Calculated properties

PBEsol predicts that the point defect P_Se (next to 3 Cu and 1 Zn) in CuZnSe2 (R3m) (with 7.14% phosphorus) has an average DOS within approximately ±0.4 eV of the Fermi level of 0.478 states/eV per atom. r2SCAN predicts that a neutral C-on-N antisite (site 5 of 5) in Zr8C3N5 (P1) (32-atom cell) has an average DOS within approximately ±0.4 eV of the Fermi level of 0.247 states/eV per atom. LAK gives the point defect V_Si⁰ (site 1 of 2) in GeSi5N8 (I-4) (periodic cell with 28 atoms) a net spin magnetic moment per cell of 4 μB and a maximum spin magnetic moment on a single atom of 0.512 μB. revTPSS predicts that the (11-20) surface of MgHgSeTe (P3m1) (8.9 Å film) (remark: doubtful: it includes the strain energy of another functional's geometry) has a specific surface energy of 0.17 J/m^2. PBE+D4 gives Bi2SbAsSeTe5 (Pm) a volume per atom of 31.0 Å³ per atom. vdW-DF-cx predicts that the (11-20) surface of Ga4AlP5 (R3m) (5.8 Å film) has an electron affinity χ of 4.98 eV. PBE predicts that ZrSn2GeSi2N8 (Pm) has an electron effective mass of 0.30 m₀. HSE06@PBE gives an isolated sheet of Sn3GeO4 (I4mm) (2 ML) (remark: doubtful: the step to a band edge, which was taken from another method's bands, may not hold here) a VBM depth below vacuum of 5.13 eV. HSE06@PBE gives an isolated sheet of orthorhombic GeS (2 ML) a VBM depth below vacuum of 5.16 eV. Experimentally, GeS (orthorhombic layered, Pnma) has an ionisation energy of 5.74 eV (XPS). PBE gives the (111) surface of Mg3P2 (Pn-3m) (13.8 Å film) a calculated band gap of 1.30 eV. In the lab, bulk Mg3P2 (Ia-3) shows a band gap of 1.6 eV (approximate value). PBE gives the point defect Mn_Cu in AgCuS (Pnma) (with 25% manganese) a net spin magnetic moment per cell of 3.929 μB and a maximum spin magnetic moment on a single atom of 3.807 μB. PBEsol gives a (001)-oriented surface of Sc3Al2N5 (Immm) (15.2 Å thin film) an electron affinity χ of 2.53 eV.